DFT results

## pyrite-type PtN2
HSE06 results
lattice constant a: 4.783 angstrom
experiment: a = 4.804 Å (synchrotron X-ray diffraction)